crystal  symmetry  case  functional  remark  result  experimental value
rhombohedral Sb  R-3m  +4.5% shear strain between [0001] and [1-100]  PBEsol  -  mean nearest-neighbor separation 2.917 Å; shortest Sb–neighbor distance in the first coordination shell 2.917 Å; distance from Sb to its farthest first-shell neighbor 3.431 Å  -
AlAs2In2P  #44  shear strain of +1.5% between the [010] and [001] directions  PBEsol  -  calculated band gap E_g 0.55 eV  -
NiPtSi  #216  -  LDA  doubtful: the cell is unstable against strain in DFT  C11 223.1 GPa; C12 204.1 GPa; C44 -28.88 GPa  -
lithium arsenide (Li3As)  #194  -  HSE06@PBE  -  calculated smallest valence-to-conduction band gap at the same k-point 2.572 eV  -
hexagonal lanthana  #164  -  GW (G0W0@PBE)  -  calculated band gap E_g 5.66 eV  band gap 5.4 eV (single crystal, optical absorption edge)
N6Nb4VZr  #156  -  PBEsol  -  volume 10.4 Å3/atom  -
BaCl2O2Zr  #99  pressure: 4 GPa  GLLB-SC  -  electron effective mass m* 0.79 m_e  -
antiperovskite CInLa3  -  -  WC  -  DOS near E_F (about ±0.2 eV) 0.739 states/eV per atom  -
Mo2ReS8Ti  #187  shear strain of +1.5% between the [11-20] and [1-100] directions  rev-vdW-DF2  doubtful  DOS near E_F (about ±0.4 eV) 0.302 states/eV per atom  -
AsFeMn  #189  -  AM05  doubtful: it includes the strain energy of another functional's geometry  E_f -0.17 eV/atom  -
CaAgVF6  P-31c  -  PBE+U  -  lattice parameter a 5.711 Å; c lattice constant 9.582 Å  -
Ca2F6Mg2O  #59  -  SevenNet-l3i5 (machine-learned potential)  -  E_f -3.52 eV/atom  -
Mg2O5Zn3  #44  -  mBJ  -  calculated band gap E_g 3.21 eV  Zn0.6Mg0.4O (alloy, wurtzite, P63mc): optical gap 4.35 eV (film, 298 K, approximate, excitonic absorption edge, barrier layers, optical transmittance)
BaHfO6RuSr  #216  -  MACE-MPA-0 (machine-learned potential)  -  polycrystalline shear modulus in the Voigt-Reuss-Hill approximation 80.32 GPa; Young's modulus (Voigt–Reuss–Hill average) 207.7 GPa  -
CdMgTe3Zn  #156  -  MACE-MPA-0+D3(BJ) (machine-learned potential)  -  volume 32.2 Å3/atom  -
Li2MgPb  #194  +2.4% biaxial strain parallel to (10-10)  PBEsol  -  volume 23.0 Å3/atom  unstrained Li2MgPb (Fm-3m): volume 19.49 Å³/atom (diffraction)